DFT results

Compound & Symmetry & Method & Remark & Result & experiment \\
\hline
Te3 Zr1 & P2$_1$/m & rev-vdW-DF2 & - & ΔE$_f$ -0.72 eV/atom & - \\
Cs2 Ni1 O3 & Cmcm & r2SCAN meta-GGA & - & atomic volume 22.2 Å³/atom & - \\
Ca6 Ge1 Ir2 & I4/mcm & r2SCAN meta-GGA & - & atomic volume 26.9 Å³/atom & - \\
RbSbO3 & R-3 & optB86b-vdW & - & atomic volume 16.8 Å³/atom & - \\
Br1 Cl1 Gd1 & R3m & r2SCAN+rVV10 & - & mass per unit volume 5.42 g/cm³; energy relative to the most stable decomposition products -4 meV/atom; cohesive energy per atom 4.56 eV/atom & - \\
Cs2 H6 Ir1 Na1 & Fm$\bar{3}$m & GGA-PBE & - & mass per unit volume 4.85 g/cm³; cohesive energy per atom 2.64 eV/atom & - \\
F6 Ge1 V1 & R$\bar{3}$ & r2SCAN+U & the magnetic order is undecided & max. atomic moment 2.31 μB; μ$_{0M}$ 0.36 T; magnetic energy difference ΔE = E$_{other}$ − E$_{FM}$ (lowest-energy other order) 0.0 meV per magnetic atom & - \\
Li1 Mn4 O8 & P2/m & r2SCAN+U & - & calculated band gap 0.51 eV & - \\
K1 Lu2 Na1 Te4 & R$\bar{3}$m & HSE06 hybrid DFT & - & calculated band gap 1.94 eV & - \\
La1 Li1 O4 Ti1 & I$\bar{4}$ & r2SCAN meta-GGA & - & net magnetic moment μ 0.00 Bohr magnetons per atom & - \\
Al2 Mn1 Ni1 & I4/mmm & r2SCAN meta-GGA & - & max. atomic moment 3.02 μB; μ$_{0M}$ 0.00 T; magnitude of the spin polarization at the Fermi level 0.0 %; magnetic energy difference ΔE = E$_{other}$ − E$_{FM}$ (lowest-energy other order) -125 meV per magnetic atom & Ni0.5Mn0.5Al (alloy, Pm-3m): saturation moment per atom 0.385 μB (4 K, vibrating sample magnetometry) \\
Au2 Mo1 Ta5 & P$\bar{4}$m2 & r2SCAN+rVV10 & - & mass per unit volume 16.84 g/cm³; cohesive energy per atom 6.96 eV/atom; density of states at the Fermi energy 1.30 per eV per atom & - \\
PtCd & P4/mmm & r2SCAN meta-GGA & - & mass per unit volume 15.01 g/cm³; energy relative to the most stable decomposition products -56 meV/atom; cohesive energy per atom 3.78 eV/atom; density of states at the Fermi energy 0.26 per eV per atom & - \\
MnBrCl2 & Immm & r2SCAN+U & - & mass per unit volume 3.29 g/cm³; energy relative to the most stable decomposition products 163 meV/atom; density of states at the Fermi energy 0.47 per eV per atom & - \\
Fe2 Ni1 O4 & Imma & r2SCAN+U & - & atomic volume 10.5 Å³/atom & - \\
RbPt2HgTl & I-4m2 & r2SCAN meta-GGA & - & ΔE$_f$ -0.14 eV/atom & - \\